DFT results

HSE06 run on SnHgAg2S2Se2 in Fmm2 finished: volume = 27 A^3/atom
MACE-MPA-0 (machine-learned potential) run on thortveitite-type yttrium disilicate, biaxially strained by +2% in the (001) plane finished: volume = 14 A^3/atom; vs experimental value: unstrained Y2Si2O7 (C2/m): volume 12.92 Å³/atom (280 K, diffraction)
LDA run on rock salt gallium telluride in Fm-3m, ε_[111] = -1%, uniaxial finished: volume = 24 A^3/atom; vs experimental value: unstrained GaTe (C2/m): volume 29.94 Å³/atom (diffraction)
PET-OMat-S (machine-learned potential) run on Al4CuCoTa4 in Amm2 finished: volume = 15 A^3/atom
PET-MAD-S 1.6 (machine-learned potential) run on SnGaTi4 in P-6m2 finished: volume = 17 A^3/atom
PBEsol run on iridium disulfide in P42/mnm finished: volume = 17 A^3/atom; vs experimental value: IrS2 (Pnma): volume 16.54 Å³/atom (diffraction)
PBEsol run on Ru3TaGe2 in P4/mmm finished: volume = 14 A^3/atom
OFR2 run on Sr2Ag in Pnnm, at 1 GPa finished: volume = 40 A^3/atom